{"formula": "InAgO", "sg": "C2/c", "xc": "SevenNet-0 (machine-learned potential)", "remark": "without LO-TO splitting", "maximum zone-center phonon frequency (no LO-TO splitting) [cm⁻¹]": 422}
{"formula": "InGaSSe", "case": "sheet", "xc": "DFT-LDA", "lowest zone-center optical phonon frequency (negative if imaginary) [cm⁻¹]": 50.35}
{"formula": "Cu1 S1 Se1 V1", "sg": "No. 25", "case": "+0.5% isotropic strain within the (001) plane", "xc": "DFT (PBEsol)", "atomic volume [Å³/atom]": 20}
{"formula": "strontium palladium oxide (Sr2PdO3)", "sg": "No. 71", "case": "-1.5% isotropic strain within the (100) plane", "xc": "MACE-MPA-0 (machine-learned potential)", "atomic volume [Å³/atom]": 15, "expt.": "unstrained Sr2PdO3 (Immm): volume = 15.10 Å³/atom (diffraction)"}
{"formula": "ordered HgS0.8Se0.2", "sg": "No. 160", "xc": "DFT (PBEsol)", "mass density [g/cm3]": 7.669, "mean distance to the closest neighbouring atom [Å]": 2.560, "unit-cell parameter a [Å]": 4.198, "unit-cell edge length c [Å]": 51.50, "mean distance d_avg of the 4 nearest atoms from the Hg site [Å]": 2.573}
{"formula": "hafnium tin sulfide (HfSnS4)", "sg": "No. 12", "xc": "PBE+D3(BJ)", "mean distance d_avg of the 6 nearest atoms from the Hf site [Å]": 2.553}
{"formula": "ordered W0.5Mo0.5N", "sg": "No. 187", "case": "-2% isotropic strain within the (0001) plane", "xc": "DFT (PBE)", "lowest zone-center optical phonon frequency (negative if imaginary) [cm⁻¹]": 116.6}
{"formula": "tantalum tungsten molybdenum nitride (Ta2W3MoN6)", "sg": "No. 38", "case": "uniaxial strain ∥ [010]: +3%", "xc": "PET-MAD-S 1.6 (machine-learned potential)", "atomic volume [Å³/atom]": 10}